Computed values

## B2S3 (Cmc21)
LDA results
mean electronic relative permittivity: 7.272
long-wavelength refractive index (mean over directions): 2.697

## HfAuAl (F-43m)
PBEsol results
remark: doubtful
mean electronic relative permittivity: 21.24
long-wavelength refractive index (mean over directions): 4.609

## KZn2AlS4 (No. 121)
PBEsol results
mean electronic relative permittivity: 5.440
long-wavelength refractive index (mean over directions): 2.333
birefringence (extraordinary less ordinary index): -0.164

## La2NbVO8 (No. 119)
PBEsol results
mean electronic relative permittivity: 4.141
mean lattice thermal conductivity at 300 K: 5.220 W/(m K)
lattice thermal conductivity across the c axis at 300 K: 4.714 W/(m K)
lattice thermal conductivity along the c axis at 300 K: 6.232 W/(m K)
mean lattice thermal conductivity at 300 K with a single isotope of each element: 5.221 W/(m K)
long-wavelength refractive index (mean over directions): 2.035

## Fr4K2IBr5 (Cm)
r²SCAN results
mean electronic relative permittivity: 2.570
long-wavelength refractive index (mean over directions): 1.603

## rock-salt CaO, under 12 GPa pressure
r²SCAN+D4 results
mean electronic relative permittivity: 3.577
long-wavelength refractive index (mean over directions): 1.891
birefringence (extraordinary less ordinary index): 0.000
expt.: CaO (Fm-3m) at ambient pressure: electronic permittivity 3.27, refractive index 1.82

## Cs3KAu2AsP (No. 6), biaxial ε∥ = +1%, (001) plane
PBEsol results
remark: doubtful
mean electronic relative permittivity: 7.417
long-wavelength refractive index (mean over directions): 2.723

## RbPbTlBr6 (No. 149)
r²SCAN results
mean electronic relative permittivity: 3.419
long-wavelength refractive index (mean over directions): 1.849